Task: estimate the GGA-PBE result for V3WS4Se4 (P-6m2) (remark: doubtful: it includes the strain energy of another functional's geometry).
Answer: heat of formation -0.8 eV atom⁻¹

Q: What does r2SCAN+rVV10 give for hexagonal Mo1 Sc1 Ti6 (No. 187) (remark: doubtful: it includes the strain energy of another functional's geometry)?
A: The heat of formation is 0.1 eV atom⁻¹.

Task: estimate the PBE+D3 result for rhombohedral In2 N1 Sb1 (No. 160).
Answer: heat of formation 0.3 eV atom⁻¹

Task: estimate the RPBE result for orthorhombic Mo1 O9 W2 (No. 65) (remark: doubtful: it includes the strain energy of another functional's geometry).
Answer: heat of formation -1.9 eV atom⁻¹

Q: What does optB88-vdW give for In3Al5P8 (Cm) (remark: doubtful: it includes the strain energy of another functional's geometry)?
A: The heat of formation is -0.5 eV atom⁻¹.

Q: What does LAK give for orthorhombic ordered Sn0.5Si0.25Ge0.25O2 (No. 47) (remark: doubtful: it includes the strain energy of another functional's geometry)?
A: The heat of formation is -2.1 eV atom⁻¹.

Task: estimate the GGA-PBE result for tetragonal Au1 Bi2 In2 (No. 107) (remark: doubtful: it includes the strain energy of another functional's geometry).
Answer: heat of formation 0.0 eV atom⁻¹

Q: What does LDA give for Ga3P2As (Cm) (remark: doubtful: it includes the strain energy of another functional's geometry)?
A: The heat of formation is -0.3 eV atom⁻¹.

Task: estimate the PBE+U result for triclinic Ca1 Co3 Cs4 F12 (No. 1).
Answer: heat of formation -2.9 eV atom⁻¹

Task: estimate the GGA-PBEsol result for tetragonal ordered Ba0.5Ca0.5HfO3 (No. 123).
Answer: heat of formation -3.3 eV atom⁻¹

Q: What does LDA give for orthorhombic Hf1 Nb2 O9 Pb3 (No. 65)?
A: The heat of formation is -2.5 eV atom⁻¹.

Task: estimate the LDA result for paraelectric LiNbO3 (R-3c) (remark: doubtful: it includes the strain energy of another functional's geometry).
Answer: heat of formation -2.9 eV atom⁻¹
When LiNbO3 (R3c) is measured, the formation enthalpy is -1338 kJ/mol.

Q: What does PET-OMat-S (machine-learned potential) give for orthorhombic Al3 Nb3 Ru2 (No. 25)?
A: The heat of formation is -0.3 eV atom⁻¹.

Q: What does PBE+D3(BJ) give for WReS2Se2 (P3m1)?
A: The heat of formation is -0.5 eV atom⁻¹.

Q: What does GGA-PBE give for rhombohedral Bi1 Na1 O3 (No. 161) (remark: doubtful: it includes the strain energy of another functional's geometry)?
A: The heat of formation is -1.0 eV atom⁻¹.

Task: estimate the optB86b-vdW result for tetragonal ordered Sn0.625Ge0.375O (No. 99) (P4mm atomic arrangement with 50% mixed pairs) (remark: doubtful: it includes the strain energy of another functional's geometry).
Answer: heat of formation -1.4 eV atom⁻¹

Q: What does GGA-PBEsol give for orthorhombic Nb3 O8 Zr1 (No. 25) (remark: doubtful: it includes the strain energy of another functional's geometry)?
A: The heat of formation is -2.7 eV atom⁻¹.

Task: estimate the r²SCAN result for monoclinic Ga5 In1 P6 (No. 8).
Answer: heat of formation -0.5 eV atom⁻¹

Task: estimate the BLYP result for CrCdTe2 (R3m).
Answer: heat of formation -0.3 eV atom⁻¹

Task: estimate the LDA result for monoclinic ordered Hf0.5Ti0.5O2 (No. 13) (remark: doubtful: it includes the strain energy of another functional's geometry).
Answer: heat of formation -3.6 eV atom⁻¹
Experimentally, HfTiO4 (orthorhombic alpha-PbO2 type, disordered, Pbcn) has a formation enthalpy of -2034 kJ/mol (powder, 298 K, oxide-melt solution calorimetry with tabulated oxide enthalpies).

Q: What does PET-OMat-S (machine-learned potential) give for triclinic ordered GaP0.25As0.25Sb0.5 (No. 1)?
A: The heat of formation is -0.2 eV atom⁻¹.

Task: estimate the PW91 result for CoNi3Si8 (P4/mmm) (remark: doubtful: it includes the strain energy of another functional's geometry).
Answer: heat of formation -0.4 eV atom⁻¹

Task: estimate the GGA-PBE result for BaSr2Sn3O9 (P4/mmm).
Answer: heat of formation -2.2 eV atom⁻¹

Task: estimate the GGA-PBE result for trigonal N2 Nb1 Zr1 (No. 156) (remark: doubtful: it includes the strain energy of another functional's geometry).
Answer: heat of formation -1.4 eV atom⁻¹

Q: What does MACE-MPA-0 (machine-learned potential) give for VMoC2 (P4/mmm)?
A: The heat of formation is -0.1 eV atom⁻¹.

Q: What does SCAN give for monoclinic H2 Na5 P6 Sb5 (No. 8) (remark: doubtful: it includes the strain energy of another functional's geometry)?
A: The heat of formation is -0.1 eV atom⁻¹.

Q: What does LDA give for NiAs-type CoSb (P63/mmc)?
A: The heat of formation is -0.3 eV atom⁻¹.
In experiments on it, the formation enthalpy is -41.8 kJ/mol (γ).

Q: What does GGA-PBE give for cubic BaZrO3 (No. 221)?
A: The heat of formation is -3.3 eV atom⁻¹.
In experiments on it, the formation enthalpy is -1780 kJ/mol (298 K, Barin's thermochemical tables).

Task: estimate the MACE-MPA-0 (machine-learned potential) result for orthorhombic As3 B3 Ga1 Sb1 (No. 46).
Answer: heat of formation 0.2 eV atom⁻¹

Task: estimate the LDA result for hexagonal ordered In0.5Ga0.5Te (No. 187).
Answer: heat of formation -0.3 eV atom⁻¹

Task: estimate the rev-vdW-DF2 result for monoclinic ordered GeSe0.75S0.25 (No. 7).
Answer: heat of formation -0.3 eV atom⁻¹

Q: What does GGA-PBE give for trigonal Hf2 In1 S3 (No. 164)?
A: The heat of formation is -1.2 eV atom⁻¹.